## cassiterite (SnO₂)
r²SCANh results
remark: the highest of several in any direction
LO phonon frequency at Γ: 762 cm-1

## KCl
r²SCAN+D4 results
highest Γ phonon frequency (with NAC): 213 cm-1
LO phonon frequency at Γ: 213 cm-1
experiment: zone-centre LO phonon = 213 cm⁻¹

## SnCdP₂ chalcopyrite
r²SCAN0 results
unit-cell parameter a: 5.908 Å
c-axis lattice parameter: 11.519 Å
experiment: a = 5.9, c = 11.513 Å (X-ray diffraction)

## rhombohedral Bi (R-3m)
r²SCAN+D3 results
B0: 34 GPa
experiment: bulk modulus = 31.3 GPa (cast)

## L12 ZrRh3 (Pm-3m)
r²SCAN0 results
mean atomic volume: 15 Å³ per atom
experiment: volume = 15.06 Å³/atom (diffraction)

## B1 NaBr
r²SCANh results
ε_inf: 2.68
experiment: electronic permittivity = 2.62 (square of refractive index, labelled sodium D line)

## orthorhombic CrAs
PBEsol, at 300 K with vibrations, on the crystal relaxed again in that results
mean atomic volume: 16 Å³ per atom
experiment: volume = 15.57 Å³/atom (diffraction)

## TiN
r²SCAN0 results
remark: perhaps far from converged in the k-mesh
characteristic Debye temperature Θ: 982 K
experiment: Debye temperature = 636 K (rock-salt (B1))

## L12 Au₃Pd
DFT (PBEsol) results
ΔEf: -0.1 eV atom⁻¹
experiment: Au3Pd (alloy, Fm-3m): formation enthalpy = -32 kJ/mol (298 K, direct reaction calorimetry)

## BiMn2O5 (Pbam)
revPBE results
calculated band gap Eg: 1.1 eV
experiment: band gap = 1.2 eV (approximate value)

## InF₃ (No. 167)
DFT (r2SCAN) results
calculated band gap Eg: 5.1 eV
experiment: band gap = 8.2 eV

## elpasolite BiAgCs₂Br₆, structure relaxed with r2SCAN+rVV10
G₀W₀@HSE06 results
calculated band gap Eg: 2.9 eV
experiment: band gap = 2.22 eV (cubic double perovskite, powder, UV-Vis absorption)

## wadeite-type K₂Si₄O₉
RPBE results
ΔEf: -2.4 eV atom⁻¹
experiment: K2Si4O9 (β): formation enthalpy = -4330.4 kJ/mol (298 K)

## tetragonal scheelite VBiO₄ (No. 88)
revPBE+D3 results
ΔEf: -1.9 eV atom⁻¹

## VLaO₄ (No. 14)
r²SCANh results
remark: without LO-TO splitting
top zone-centre optical mode: 914 cm-1
experiment: highest zone-centre phonon = 882 cm⁻¹ (single crystal, polarized Raman)

## spinel MnCr2S4 (Fd-3m)
optB88-vdW results
calculated Eg^dir: 0.33 eV